Computed values

compound; symmetry; system; functional; remark; result; experiment
InSrGeH; P3m1, trigonal; Sn substitutional on Ge, 1 in every 9 substituted; mBEEF; -; "computed widest gap near the Fermi level 0.524 eV; computed gap between filled and empty levels 0.524 eV"; -
Ge8SSe6Te; P1, triclinic; neutral Te interstitial, supercell of 32 atoms; PBE0; doubtful; "computed widest gap near the Fermi level 0.860 eV; computed gap between filled and empty levels 0.860 eV"; -
h-yttrium indium oxide; -; C substitutional on O (site 3 of 4), 1 in every 18 substituted; HSEsol; -; "computed widest gap near the Fermi level 2.062 eV; computed gap between filled and empty levels 2.062 eV; net spin moment of the cell 2 μB; largest spin moment on one atom 1.172 μB"; undoped YInO3 (P63cm): band gap 3.8 eV (powder, diffuse reflectance edge)
Zn2HgCdTe4; Amm2, orthorhombic; -; r²SCAN+rVV10; -; "computed widest gap near the Fermi level 0.785 eV; computed gap between filled and empty levels 0.785 eV"; -
LiLa2RuO6; C2/m; Co substituting for Ru, 1 in 4; HSE; not the ground state; "computed widest gap near the Fermi level 0.819 eV; computed gap between filled and empty levels 0.236 eV; net spin moment of the cell 9 μB; largest spin moment on one atom 1.787 μB"; -
magnesium aluminate spinel; -; Er substitutional on Mg, 1 in every 8 substituted; GGA-PBEsol; doubtful; computed widest gap near the Fermi level 0.644 eV; -
Bi3O4Br; P4/mmm; Pb substituting for Bi (8-fold site), 1 in 12; GW (G₀W₀@HSE06); doubtful; computed widest gap near the Fermi level 1.427 eV; -
ZnHgC4N4S4; P1, triclinic; neutral C on the N site, supercell of 28 atoms; LDA; -; "computed widest gap near the Fermi level 2.172 eV; computed gap between filled and empty levels 0.227 eV"; -
TiSrBaSe4; P21/m, monoclinic; Al substitutional on Ti, 1 in every 4 substituted; GGA-PBEsol; -; "computed widest gap near the Fermi level 1.255 eV; computed gap between filled and empty levels 0.000 eV"; -
Mg4P6N12S; I-43m; Cd substituting for Mg, 1 in 8; HISS; -; "computed widest gap near the Fermi level 6.582 eV; computed gap between filled and empty levels 6.582 eV"; -
gamma-magnesium orthosilicate; -; -; evGW0@r²SCAN; -; "computed widest gap near the Fermi level 8.399 eV; computed gap between filled and empty levels 8.399 eV"; Mg2SiO4 (forsterite, olivine, Pnma): band gap 8.8 eV (approximate)
H4MnO2Cl2; C2/m, monoclinic; S substitutional on Cl, 1 in every 8 substituted; HSE; not the ground state; "computed widest gap near the Fermi level 2.047 eV; computed gap between filled and empty levels 1.360 eV; net spin moment of the cell 19 μB; largest spin moment on one atom 4.590 μB"; -
Sb2Se2Te; R-3m, rhombohedral; Hf substitutional on Sb, 1 in every 14 substituted; rVV10; -; "computed widest gap near the Fermi level 0.564 eV; computed gap between filled and empty levels 0.000 eV"; -
MoGe11N16; P2/m, monoclinic; -; HSE; doubtful: the run may have ended in a false, metastable or unconverged electronic or spin state; "computed widest gap near the Fermi level 0.790 eV; computed gap between filled and empty levels 0.000 eV"; -
Sr2Hf3S8; C2/m; Br substituting for S (site 1 of 3), 1 in 16; rSCAN; -; "computed widest gap near the Fermi level 2.130 eV; computed gap between filled and empty levels 0.000 eV"; -
CdMg4Te5; R3m, rhombohedral; neutral vacancy on the Te sublattice (site 2 of 5), supercell of 30 atoms; HSE; -; "computed widest gap near the Fermi level 1.915 eV; computed gap between filled and empty levels 1.915 eV"; -
Zn2HgCd2S5; Cm, monoclinic; neutral Hg on the Zn site (site 2 of 2), supercell of 30 atoms; B3LYP+SOC; -; "computed widest gap near the Fermi level 2.102 eV; computed gap between filled and empty levels 2.102 eV"; -
Sn2Zn2PAs3; C2, monoclinic; Cd substitutional on Zn, 1 in every 12 substituted; HISS; -; "computed widest gap near the Fermi level 1.315 eV; computed gap between filled and empty levels 1.315 eV"; -
baddeleyite-type TiO2; P21/c; -; HSE; -; "computed widest gap near the Fermi level 3.839 eV; computed gap between filled and empty levels 3.839 eV"; TiO2 (phase not stated): band gap 3.04 eV
ReRb2FCl5; I4mm, tetragonal; S substitutional on Cl (site 1 of 2), 1 in every 20 substituted; B3LYP; -; "computed widest gap near the Fermi level 2.217 eV; computed gap between filled and empty levels 2.217 eV; net spin moment of the cell 9 μB; largest spin moment on one atom 1.625 μB"; -
Al2InYN4; I-4, tetragonal; neutral vacancy on the In sublattice, supercell of 40 atoms; sX-LDA; doubtful; computed widest gap near the Fermi level 0.696 eV; -
CdCaBaSb2; Cmc21, orthorhombic; Hg substitutional on Cd, 1 in every 6 substituted; HSE; -; "computed widest gap near the Fermi level 0.782 eV; computed gap between filled and empty levels 0.782 eV"; -
CuAsSe2; Pnma; Mn substituting for Cu, 6.25% Mn; HSE06+D3(BJ); doubtful: the moment doesn't fit the electron count, so bands are partly filled on this k-mesh; "computed widest gap near the Fermi level 0.841 eV; computed gap between filled and empty levels 0.000 eV; net spin moment of the cell 5.001 μB; largest spin moment on one atom 4.423 μB"; -
chalcopyrite CuAlSe2; I-42d; P substituting for Se, 1 in 16; HSE; -; "computed widest gap near the Fermi level 2.186 eV; computed gap between filled and empty levels 0.000 eV"; undoped CuAlSe2 (chalcopyrite, I-42d): band gap 2.65 eV (110 K)
Cd2ZnS2Se; Cm; neutral Cd-on-Zn antisite (site 1 of 2), 24-atom cell; r²SCAN+rVV10; -; "computed widest gap near the Fermi level 1.311 eV; computed gap between filled and empty levels 1.311 eV"; -
scheelite-type calcium molybdate; I41/a, tetragonal; -; HSE; -; "computed widest gap near the Fermi level 5.048 eV; computed gap between filled and empty levels 5.048 eV"; band gap 4.76 eV (single crystal, optical absorption edge)
CuB2SnO6; P-1; neutral B vacancy, 30-atom cell; HSE; doubtful; "computed widest gap near the Fermi level 1.816 eV; computed gap between filled and empty levels 1.816 eV; net spin moment of the cell 2 μB; largest spin moment on one atom 0.875 μB"; -
Mg5CaAs4; P-3m1, trigonal; Al substitutional on Mg (site 1 of 3), 1 in every 35 substituted; r²SCAN; -; "computed widest gap near the Fermi level 0.502 eV; computed gap between filled and empty levels 0.268 eV"; -
Zn4Cd4S5Te3; P3m1, trigonal; neutral vacancy on the S sublattice (site 1 of 5), supercell of 48 atoms; HSE; -; "computed widest gap near the Fermi level 0.732 eV; computed gap between filled and empty levels 0.732 eV"; -
Mo3WSe7Te; P3m1, trigonal; -; DSH; -; "computed widest gap near the Fermi level 1.037 eV; computed gap between filled and empty levels 1.037 eV"; -
ZrSnPtS6; P3m1; -; DD-RSH-CAM; -; "computed widest gap near the Fermi level 1.312 eV; computed gap between filled and empty levels 1.312 eV"; -
kesterite CZTS; -; Ga substitutional on Cu (site 1 of 2), 1 in every 10 substituted; BEEF-vdW; -; "computed widest gap near the Fermi level 0.461 eV; computed gap between filled and empty levels 0.000 eV"; -